Simulation summary

SevenNet-0 (machine-learned potential) predicts that InPd<sub>2</sub>Sr<sub>2</sub> in C2/c has a volume per atom of 26.4 Å3/atom. When it is measured, the volume is 25.54 Å³/atom (diffraction).
DFT-PBE gives TiHfO<sub>2</sub>S<sub>2</sub> in Cmmm a volume per atom of 15.7 Å3/atom.